| crystal | space group | system | expt. | method | remark | result |
|---|---|---|---|---|---|---|
| ordered Ge0.2Si0.8 | C2/m | - | - | HSE06@PBE | - | computed direct gap Eg,dir 1.481 eV |
| cotunnite (lead chloride) | - | - | volume 25.91 Å³/atom (diffraction) | DFT (PBEsol) | - | mean atomic volume 25.4 Å³/atom |
| rubidium lanthanum tantalate (RbLaTa2O7) | P4/mmm | under biaxial strain of +1% in the (110) plane | - | r2SCAN meta-GGA | - | mean atomic volume 15.6 Å³/atom |
| cubic lithium bismuthide | - | under biaxial strain of +2.4% in the (001) plane | - | r2SCAN meta-GGA | without LO-TO splitting | maximum zone-center phonon frequency (no LO-TO splitting) 320 cm^-1 |